First-principles data

Within GGA-PBEsol, Ni$_4$O$_8$SnTi (space group F$\bar{4}$3m) (remark: not the ground state; doubtful) is found to have a calculated energy gap of 0.27 eV.
Cd2SeTe (space group R-3m) was studied in SCAN, where its density of states within about 0.2 eV of the Fermi energy equals 0.273 states/eV per atom and its avg. Fermi velocity v$_F$ equals 4.224 10⁵ m/s.
AgNaO (space group I4/mmm) (ε_[001] = +1%, uniaxial) was studied in GGA-PBE, where its average transverse strain equals -0.174 %.
ordered Ge$_{0.25}$Si$_{0.75}$O$_2$ (space group Immm) (pressurized to 8 GPa) was studied in GGA-PBEsol, where its frequency of the lowest Γ-point optical mode (negative values denote imaginary frequencies) equals 187.4 cm⁻¹.
Within MACE-MPA-0 (machine-learned potential), MoN$_2$Zr (space group P$\bar{3}$m1) (+2% strain along [1$\bar{1}$00], no Poisson relaxation) is found to have a strain energy E$_s$ of 5.019 meV per atom and a uniaxial stress (tension positive) of 6.838 GPa.
Mg3InGaO6 (space group R3m) (-1.5% uniaxial strain along [0001]) was studied in GGA-PBEsol, where its a-axis lattice constant equals 3.342 Å, its length of lattice vector c equals 40.03 Å, its density ρ equals 4.548 g/cm³, its average nearest-neighbour interatomic distance equals 1.961 Å, its minimum first-shell coordination distance d$_{min}$ of O equals 1.910 Å and its longest O–X distance (X = first-shell neighbor) equals 2.194 Å.
Within SevenNet-0+D3(BJ) (machine-learned potential), HfO$_8$SiSn$_2$ (space group C2/m) is found to have a formation energy per atom of -2.42 eV atom⁻¹.
Within LDA, ordered CdSe$_{0.75}$Te$_{0.25}$ (space group Pmm2) (in the Hg$_4$Se$_3$Te lattice) is found to have a Debye temperature derived from elastic moduli of 183.6 K.
L10 MnGa (space group P4/mmm) (at 9 GPa) was studied in GGA-PBE, where its average volume per atom equals 12.7 A^3/atom.
A sheet of Sb2SeTe2 (+1% biaxial strain in its plane) was studied in SevenNet-l3i5 (machine-learned potential) (remark: without LO-TO splitting), where its highest Γ-point phonon frequency equals 172 cm⁻¹.
ordered Mg$_{0.25}$Zn$_{0.75}$O (space group I$\bar{4}$2m) (biaxially strained by -0.75% in the (001) plane) was studied in GGA-PBEsol, where its calculated minimum vertical band gap equals 1.183 eV. Experimentally, Mg0.25Zn0.75O (alloy, wurtzite, P63mc) has a band gap of 3.8 eV (film, 300 K, optical absorption).
SrHfO3 (space group Pnma) was studied in PBE0@PBE, where its calculated energy gap equals 6.78 eV. Experimentally, SrHfO3 (Pnma) has a band gap of 6.1 eV (film, spectroscopic ellipsometry).
Within GGA-PBE, F$_5$W$_2$ (space group C2/c) (in the Cr$_2$F$_5$ lattice) (remark: doubtful: the cells may be in different spin or electronic states, so their differences needn't come from the stated change) is found to have an average nearest-neighbour interatomic distance of 2.038 Å and an avg. 1NN shell distance (W site) of 2.080 Å.
Within GGA-PBE, S$_2$SeZn$_3$ (space group P3m1) (pressurized to 1.5 GPa) is found to have an electron effective mass of 0.16 mₑ.
Within PBE0@PBE, an ultrathin sheet of ordered In$_{0.5}$Ga$_{0.5}$S (uniaxial strain of +3% in the sheet plane, transverse to the shortest primitive vector) (remark: doubtful) is found to have an electron affinity (EA) of 3.72 eV.
Within PET-OMat-S (machine-learned potential), an ultrathin sheet of tungsten diselenide (in-plane ε$_{xx}$ = ε$_{yy}$ = +1%) (remark: without LO-TO splitting) is found to have a highest Γ-point phonon frequency of 297 cm⁻¹.
Ni$_9$Sb$_8$Zn$_7$ (space group Fm$\bar{3}$m) was studied in GGA-PBE, where its maximum local spin moment equals 0.000 μ_B.
Ta2SiGe (space group Pmmm) (at 3 GPa) was studied in GGA-PBE, where its longest Ge–X distance (X = first-shell neighbor) equals 2.614 Å and its ΔV/V equals -1.702 %.
Within SCAN, zircon-type yttrium arsenate (remark: doubtful: it includes the strain energy of another functional's geometry) is found to have a formation energy per atom of -2.69 eV atom⁻¹.
Br$_4$Cs$_6$O (space group R$\bar{3}$c) (biaxially strained by -2.25% in the (10$\bar{1}$0) plane) was studied in SCAN, where its electron effective mass equals 0.38 mₑ.
Within r²SCAN, CuInSe2 (space group P3m1) is found to have a formation energy per atom of -0.49 eV atom⁻¹. As measured, CuInSe2 (I-42d) has a formation enthalpy of -200 kJ/mol.
ordered Mg$_{0.25}$Zn$_{0.75}$S (space group Pm) (+2.4% strain along [010], no Poisson relaxation) was studied in HSE06@PBE, where its calculated energy gap equals 3.45 eV. Measurements on Mg0.25Zn0.75S (alloy, P63mc) find a band gap of 3.95 eV (film, 300 K, optical transmission).
Within GGA-PBEsol, ordered In$_{0.75}$Ga$_{0.25}$Sb (space group Pmm2) is found to have a formation energy per atom of -0.08 eV atom⁻¹.
Within GGA-PBE, FeCo2Ni (space group Pmm2) is found to have an average volume per atom of 11.1 A^3/atom.